DFT results

Crystal  Space group  System  Functional  Remark  Result  measured
orthorhombic TaNi3  -  (1 0 0) slab, 8.5 Å thick film  DFT (LDA)  -  DOS near EF (about ±0.2 eV) 0.710 states/eV per atom  -
alpha-GeSe  Pnma  isolated sheet, number of layers: 1  DFT (LDA)  -  ionization energy 4.97 eV  GeSe (orthorhombic layered, Pnma): ionisation energy 5.48 eV (XPS)
monoclinic LaLuY2O6  Cm  -  DFT-r2SCAN  doubtful  conduction-band effective mass 1.45 m₀  -
cubic LiF  Fm-3m  (1 1 0) slab, 15.6 Å thick film  SevenNet-0 (machine-learned potential)  -  surface formation energy 0.67 J m⁻²  LiF (Fm-3m): surface energy 0.34 J/m² (experimental)
triclinic ordered Ga0.25Al0.75P  P1  neutral P monovacancy (V_P) (site 2 of 4), 32-atom host supercell  DFT (LDA)  doubtful: the moment doesn't fit the electron count, so bands are partly filled on this k-mesh  total spin magnetic moment of the cell 0.676 μB; largest atomic spin magnetic moment 0.070 μB  -
orthorhombic InGaAlAs3  Imm2  neutral As monovacancy (V_As) (next to 2 Al and 2 In), 30-atom host supercell  DFT-PBEsol  doubtful: the moment doesn't fit the electron count, so bands are partly filled on this k-mesh  total spin magnetic moment of the cell 0.628 μB; largest atomic spin magnetic moment 0.035 μB  -
TaMo  -  (010) film, about 9 Å thick ({110} on the underlying cubic axes), with W for the outermost Ta  DFT-r2SCAN  -  workfunction 4.62 eV  -
TaNb2Al9  Immm  -  WC  -  calculated bandgap energy 0.00 eV  -